Computed values

Calculations on PdSn<sub>4</sub> in Ccce (+1% [100] uniaxial strain) with r2SCAN yield an a of 6.548 angstrom, a b-axis lattice constant of 11.64 angstrom, a cell length c of 6.372 angstrom, a theoretical density of 7.946 g/cm^3, a mean nearest-neighbor separation of 2.808 angstrom and a minimum first-shell distance around Pd of 2.808 angstrom. In the lab, PdSn4 (Ccce) shows a = 6.441 Å (298 K, Bond X-ray diffractometry, on the paper's own axes). Calculations on Ta<sub>2</sub>Al<sub>3</sub> in Cmcm (at p = 15 GPa) with r2SCAN yield an a of 2.758 angstrom, a b-axis lattice constant of 25.14 angstrom, a cell length c of 4.321 angstrom, a theoretical density of 9.819 g/cm^3, a mean nearest-neighbor separation of 2.577 angstrom and a minimum first-shell distance around Ta of 2.668 angstrom. With r2SCAN+D3(BJ), we obtain for C<sub>12</sub>H<sub>16</sub>Cl<sub>4</sub>N<sub>2</sub>O<sub>6</sub>Pt in P-1 (at p = 4 GPa) an a of 6.679 angstrom, a b-axis lattice constant of 7.868 angstrom, a cell length c of 8.296 angstrom, a theoretical density of 2.704 g/cm^3, a mean nearest-neighbor separation of 1.222 angstrom and a minimum first-shell distance around C of 1.077 angstrom. In experiments on C12H16Cl4N2O6Pt (P-1), a = 6.955, b = 8.519, c = 8.979 Å (173 K, X-ray diffraction, on the paper's own axes). With r2SCAN, we obtain for ordered Mg<sub>1.5</sub>Zn<sub>0.5</sub>Au in Cmmm (-1% [010] uniaxial strain) an a of 4.475 angstrom, a b-axis lattice constant of 13.38 angstrom, a cell length c of 3.455 angstrom, a theoretical density of 8.546 g/cm^3, a mean nearest-neighbor separation of 2.798 angstrom and a minimum first-shell distance around Au of 2.767 angstrom. With r2SCAN+D3(BJ), we obtain for Pt<sub>3</sub>SSe<sub>5</sub> in P31m (+1.5% [11-20] uniaxial strain) an a of 6.412 angstrom, a cell length c of 5.160 angstrom, a theoretical density of 9.066 g/cm^3, a mean nearest-neighbor separation of 2.468 angstrom, a minimum first-shell distance around S of 2.414 angstrom and a distance from S to its farthest first-shell neighbor of 2.427 angstrom. With r2SCAN, we obtain for MnFe<sub>5</sub>CoGe in P2/m (biaxially strained by +1% in the (100) plane) an a of 7.023 angstrom, a b-axis lattice constant of 4.087 angstrom, a cell length c of 7.159 angstrom, a theoretical density of 8.006 g/cm^3, a mean nearest-neighbor separation of 2.449 angstrom and a minimum first-shell distance around Mn of 2.445 angstrom. Calculations on KLaBr<sub>4</sub> in P4/mmm with HSE06 yield an a of 5.152 angstrom, a cell length c of 7.838 angstrom, a theoretical density of 3.973 g/cm^3 and a mean nearest-neighbor separation of 3.156 angstrom. With r2SCAN, we obtain for Cu2ZnSi2 in C2/m (-1% biaxial strain in the (001) plane) an a of 5.095 angstrom, a b-axis lattice constant of 6.332 angstrom, a cell length c of 4.626 angstrom, a theoretical density of 5.718 g/cm^3, a mean nearest-neighbor separation of 2.388 angstrom and a minimum first-shell distance around Cu of 2.359 angstrom. Calculations on RhCo<sub>3</sub>Al<sub>4</sub> in P4/mmm with r2SCAN yield an a of 2.867 angstrom, a cell length c of 11.44 angstrom, a theoretical density of 6.845 g/cm^3, a mean nearest-neighbor separation of 2.469 angstrom, a minimum first-shell distance around Rh of 2.548 angstrom and a distance from Rh to its farthest first-shell neighbor of 2.926 angstrom. With r2SCAN, we obtain for Y7In2Se3 in C2/m an a of 6.665 angstrom, a b-axis lattice constant of 11.54 angstrom, a cell length c of 8.789 angstrom, a theoretical density of 5.528 g/cm^3, a mean nearest-neighbor separation of 2.927 angstrom and an interaxial angle β in the conventional cell of 104.7 degrees. Calculations on C<sub>4</sub>H<sub>5</sub>N<sub>3</sub>O<sub>2</sub> in P1 (+3% [100] uniaxial strain) with HSE06+D3 yield an a of 4.133 angstrom, a b-axis lattice constant of 5.686 angstrom, a cell length c of 5.905 angstrom, a theoretical density of 1.577 g/cm^3, a mean nearest-neighbor separation of 1.169 angstrom and a minimum first-shell distance around N of 1.227 angstrom. When C4H5N3O2 (P1) is measured, a = 3.898, b = 5.723, c = 6.267 Å (single crystal, 104.8 K, single-crystal X-ray diffraction, on the paper's own axes). With r2SCAN+D3(BJ), we obtain for Hf<sub>4</sub>ZrS<sub>9</sub>Te in P3m1 (biaxially strained by -1% in the (0001) plane) an a of 3.620 angstrom, a cell length c of 29.98 angstrom, a theoretical density of 5.960 g/cm^3, a mean nearest-neighbor separation of 2.554 angstrom, a minimum first-shell distance around S of 2.494 angstrom and a distance from S to its farthest first-shell neighbor of 2.556 angstrom. With r2SCAN, we obtain for Y<sub>5</sub>O<sub>7</sub> in C2/m (+4.5% [010] uniaxial strain) an a of 10.89 angstrom, a b-axis lattice constant of 3.401 angstrom, a cell length c of 9.436 angstrom, a theoretical density of 5.503 g/cm^3, a mean nearest-neighbor separation of 2.276 angstrom and a minimum first-shell distance around Y of 2.212 angstrom. With PBEsol, we obtain for Rb<sub>2</sub>Na<sub>2</sub>Cu<sub>2</sub>SbP in Pm an a of 5.622 angstrom, a b-axis lattice constant of 5.441 angstrom, a cell length c of 7.245 angstrom, a theoretical density of 3.965 g/cm^3, a mean nearest-neighbor separation of 2.741 angstrom and an interaxial angle β in the conventional cell of 110.1 degrees. Calculations on Pb<sub>2</sub>SiGe<sub>2</sub> in Cm (-2% [100] uniaxial strain) with r2SCAN yield an a of 22.21 angstrom, a b-axis lattice constant of 4.249 angstrom, a cell length c of 6.242 angstrom, a theoretical density of 6.861 g/cm^3, a mean nearest-neighbor separation of 2.530 angstrom and a minimum first-shell distance around Ge of 2.380 angstrom. Calculations on ZrTaCoNi<sub>3</sub> in R3m with r2SCAN yield an a of 4.794 angstrom, a cell length c of 11.85 angstrom, a theoretical density of 10.71 g/cm^3 and a mean nearest-neighbor separation of 2.528 angstrom. Calculations on TiZr<sub>3</sub>S<sub>6</sub>Se<sub>2</sub> in R-3m with r2SCAN yield an a of 7.501 angstrom, a cell length c of 17.39 angstrom, a theoretical density of 3.949 g/cm^3 and a mean nearest-neighbor separation of 2.523 angstrom. With r2SCAN, we obtain for TaNb<sub>3</sub>AsP<sub>3</sub> in Cm (at p = 15 GPa) an a of 11.63 angstrom, a b-axis lattice constant of 3.290 angstrom, a cell length c of 6.634 angstrom, a theoretical density of 8.561 g/cm^3, a mean nearest-neighbor separation of 2.489 angstrom and a minimum first-shell distance around As of 2.544 angstrom. With r2SCAN, we obtain for Ti2Cr2N3 in I4/mmm an a of 4.129 angstrom, a cell length c of 7.951 angstrom, a theoretical density of 5.922 g/cm^3, a mean nearest-neighbor separation of 1.987 angstrom, a minimum first-shell distance around Cr of 1.988 angstrom and a distance from Cr to its farthest first-shell neighbor of 2.065 angstrom. Calculations on SnSi6C3Ge4 in Imm2 with r2SCAN yield an a of 3.548 angstrom, a b-axis lattice constant of 3.644 angstrom, a cell length c of 36.24 angstrom, a theoretical density of 4.350 g/cm^3 and a mean nearest-neighbor separation of 2.161 angstrom. Calculations on Y<sub>2</sub>Si<sub>2</sub>O<sub>7</sub> in Fd-3m with r2SCAN yield an a of 9.618 angstrom, a theoretical density of 5.166 g/cm^3, a mean nearest-neighbor separation of 1.896 angstrom, a minimum first-shell distance around Y of 2.082 angstrom and a distance from Y to its farthest first-shell neighbor of 2.082 angstrom. Measurements on Y2Si2O7 (phase not stated) find a density of 4.06 g/cm³. Calculations on Sb<sub>2</sub>O<sub>5</sub> in C2/c with r2SCAN yield an a of 12.69 angstrom, a b-axis lattice constant of 4.802 angstrom, a cell length c of 5.451 angstrom, a theoretical density of 6.662 g/cm^3, a mean nearest-neighbor separation of 1.946 angstrom and an interaxial angle β in the conventional cell of 103.8 degrees. Experimentally, it has a = 12.65, b = 4.78, c = 5.42 Å (powder, X-ray diffraction, on the paper's own axes) and a density of 6.7 g/cm³. With PBEsol, we obtain for InSe in Pnnm an a of 4.459 angstrom, a b-axis lattice constant of 11.03 angstrom, a cell length c of 4.122 angstrom, a theoretical density of 6.349 g/cm^3 and a mean nearest-neighbor separation of 2.641 angstrom. Experiment gives InSe (phase not stated) a density of 5.55 g/cm³. With HSE06, we obtain for SrPbGe<sub>2</sub>O<sub>6</sub> in Fm-3m (-1.5% [111] uniaxial strain) an a of 7.611 angstrom, a theoretical density of 8.077 g/cm^3, a mean nearest-neighbor separation of 2.057 angstrom, a minimum first-shell distance around O of 1.902 angstrom, a distance from O to its farthest first-shell neighbor of 1.903 angstrom and an average lateral strain of 0.277 %.